Simulation summary

With HSE06@PBE, we obtain for Hf$_{3}$ZrS$_{3}$Se$_{5}$ (space group P3m1, No. 156) (+3.6% biaxial strain in (0001), no Poisson relaxation) a calculated band gap of 1.45 eV. Calculations on Pb$_{3}$HfTi$_{2}$O$_{9}$ (space group P4mm, No. 99) with DFT (PBEsol) yield a calculated band gap of 1.76 eV. Calculations on Al3NPAs (space group P3m1) (+2.4% uniaxial strain along [0001], other dimensions held) with hybrid DFT (HSE06) yield a calculated band gap of 0.00 eV. With DFT (PBEsol), we obtain for Li$_{2}$CdZnP$_{2}$ (space group R3m, No. 160) (ε_[1$\bar{1}$00] = -1.5%, uniaxial) a calculated band gap of 0.76 eV. With HSE06@PBE, we obtain for MgY$_{2}$Te$_{4}$ (space group P$\bar{6}$m2, No. 187) (under biaxial strain of -1% in the (0001) plane) a calculated band gap of 1.85 eV. With DFT (LDA), we obtain for GeSi3 (space group P3m1) a calculated band gap of 0.30 eV. With DFT (r2SCAN), we obtain for MgZn$_{2}$O$_{3}$ (space group Cm, No. 8) (Cm-ordered, unlike-pair fraction 39%) a calculated band gap of 2.06 eV. Experimentally, MgZn2O3 (alloy, P63mc) has a band gap of 3.99 eV (film, optical transmission). Calculations on ZrTi$_{2}$PtSi$_{4}$ (space group Pm, No. 6) (-1.5% biaxial strain in (001), no Poisson relaxation) with DFT (PBEsol) yield a calculated band gap of 0.00 eV.